| Crystal | Symmetry | System | Functional | Calculated band gap [eV] | expt. |
|---|---|---|---|---|---|
| Ag2CO3 | P21/m | +0.75% shear strain between [001] and [010] | HISS | 2.89 | unstrained Ag2CO3 (monoclinic, P21/m): band gap = 2.5 eV |
| Na2SrSe2 | P-3m1 | - | DFT-HSE06 | 3.31 | - |
| SrNiAgZn2 | Cmcm | - | DFT-HSE06 | 0.00 | - |
| CoC2N2S2 | C2/m | - | PBEsol+DMFT | 2.50 | band gap = 3.2 eV (powder, diffuse reflectance) |
| InAl3As2SbP | Pm | on the lattice of InGa3As2SbP | DFT-HSE06 | 1.23 | - |
| SnMgBr6 | R-3 | -3% biaxial strain in the (0001) plane | DFT-HSE06 | 2.35 | - |
| ZrLi2Rb2Te4 | C222 | - | DFT-HSE06 | 2.35 | - |
| PbGe3 | Cmcm | - | DFT-HSE06 | 0.00 | - |